Calculated properties

monoclinic WO3 (space group P21/c) by HISS+SOC (remark: doubtful: the cells may differ in a second way, such as a distortion that only some of them made, so their differences needn't come from the stated change) -> theoretical minimum direct energy gap 3.364 eV; vs observed: smallest direct gap = 3.5 eV (direct optical gap, photoelectrochemical)
CaAcGaO4 (space group I4mm) by AM05 -> theoretical minimum direct energy gap 3.603 eV
Cs2CaCl2I2 (space group I4/mmm), +3% [100] uniaxial strain, lateral dimensions fixed by B3PW91 -> theoretical minimum direct energy gap 5.723 eV
barium tin oxide (space group R-3c), at the lattice parameters of PbSnO3 by GW (G0W0 from PBE) -> theoretical minimum direct energy gap 2.970 eV; vs observed: unstrained BaSnO3 (Pm-3m): smallest direct gap = 3.5 eV (single crystal, onset of direct absorption, approximate, ellipsometry)
K3Cu3P2 (space group R-3m), under 2 GPa pressure by DD-PBE0 -> theoretical minimum direct energy gap 2.153 eV
bismuth niobate (space group C2/c), (001) in-plane biaxial strain of +2%, no out-of-plane cell relaxation by LDA -> theoretical minimum direct energy gap 2.766 eV; vs observed: unstrained BiNbO4 (P-1): band gap = 3.36 eV (powder, diffuse reflectance)
Sn3SeS5 (space group P3m1) by rVV10 -> theoretical minimum direct energy gap 0.781 eV
Cu2CdSiS2Se2 (space group Fmm2), under 1 GPa pressure by HSE06 -> theoretical minimum direct energy gap 1.936 eV